First-principles data

Compound, Symmetry, System, measured, Method, Remark, Result
orthorhombic TaVGa, "Imma, No. 74", -, -, HSE12s, without LO-TO splitting, highest zone-center phonon frequency 410 cm⁻¹
C54-TiSi2, -, -, plasma energy = 4.2 eV (Drude fit to optical constants), DFT (r2SCAN), -, "density of states within about 0.2 eV of the Fermi level 0.345 states/eV per atom; Drude plasma energy (mean over directions) 5.337 eV; resistivity times mean free path, ρλ (mean over directions) 12.01 10⁻¹⁶ Ω m²"
CsInO2, R-3m, -, -, DFT (r2SCAN), -, lowest optical phonon at the zone centre (negative if imaginary) 58.98 cm⁻¹; mean lattice thermal conductivity at 300 K 6.115 W/(m K); lattice thermal conductivity across the c axis at 300 K 7.093 W/(m K); lattice thermal conductivity along the c axis at 300 K 4.160 W/(m K); mean lattice thermal conductivity at 300 K with a single isotope of each element 6.117 W/(m K)
trigonal Al4PSb3, "P3m1, No. 156", -, -, DFT (r2SCAN), -, lowest optical phonon at the zone centre (negative if imaginary) 45.12 cm⁻¹
trigonal In2Ga3AlAs6, "P3m1, No. 156", -, -, hybrid DFT (HSE06), -, calculated smallest direct gap 0.879 eV
zinc-blende ZnS, "F-43m, No. 216", uniaxially strained by +1% along [110], "unstrained ZnS (cubic, F-43m): thermal conductivity = 0.27 W/(cm K), or 27 W/(m K) (300 K)", DFT-PBEsol, -, lowest optical phonon at the zone centre (negative if imaginary) 277.5 cm⁻¹; mean lattice thermal conductivity at 300 K 40.52 W/(m K); mean lattice thermal conductivity at 300 K with a single isotope of each element 46.48 W/(m K)
monoclinic Sc4ZrTi3In4, "C2/m, No. 12", -, -, DFT (r2SCAN), doubtful: the reference from which the result counts may be unsound, energy of mixing from ScZrIn and ScTiIn in the P63/mmc structure -3.755 meV/atom
rhombohedral BaSc2HfO6, "R3, No. 146", -, -, SevenNet-0 (machine-learned potential), -, shear modulus (Hill average) 58.22 GPa; Young's modulus (Hill average) 151.6 GPa; elastic constant C11 238.9 GPa; elastic constant C12 101.5 GPa; elastic constant C13 73.20 GPa; elastic constant C33 187.6 GPa
PtAgCu2, P4mm, -, -, EAM (force field), doubtful: it relaxed to a cell whose proportions differ from the given one's by over 8%, volume 13.7 Å³ per atom
trigonal HfZr2S2Se4, "P3m1, No. 156", under an applied pressure of 6 GPa, -, rVV10, without LO-TO splitting, highest zone-center phonon frequency 325 cm⁻¹
tetragonal SrAl4, "I4/mmm, No. 139", -, -, hybrid DFT (HSE06), doubtful, density of states within about 0.2 eV of the Fermi level 0.399 states/eV per atom
monoclinic Li2HgGeS2Se2, "C2, No. 5", -, -, optB88-vdW, -, formation energy -0.78 eV per atom